DFT results

FeCoRuGe [F4̄3m], 1 + 1 superlattice / r2SCAN meta-GGA / density: 9.565 g/cm3 / average distance from each atom to its closest neighbor: 2.534 Å / length of lattice vector a: 5.851 Å / average distance between Co and its 8 nearest neighbours: 2.534 Å / average distance between Ru and its 8 nearest neighbours: 2.534 Å [experimental value: FeCoRuGe (F-43m): a = 5.87 Å (powder X-ray diffraction)]
CsKAgF5 [Pmm2], 2 + 2 superlattice / r2SCAN meta-GGA / density: 3.875 g/cm3 / average distance from each atom to its closest neighbor: 2.283 Å / length of lattice vector a: 4.299 Å / cell length b: 6.135 Å / lattice constant c: 12.18 Å / average distance between Cs and its 10 nearest neighbours: 3.128 Å
V₁₀PtRh [Pmmm], 1 + 1 superlattice / r2SCAN meta-GGA / density: 8.409 g/cm3 / average distance from each atom to its closest neighbor: 2.557 Å / length of lattice vector a: 4.200 Å / cell length b: 4.216 Å / lattice constant c: 9.004 Å / average distance between Rh and its 8 nearest neighbours: 2.592 Å
TaMoRhCu5 [Cm], 2 + 2 superlattice / r2SCAN meta-GGA / density: 10.98 g/cm3 / average distance from each atom to its closest neighbor: 2.550 Å / length of lattice vector a: 9.192 Å / cell length b: 5.371 Å / lattice constant c: 8.545 Å / β (conventional cell): 90.06 deg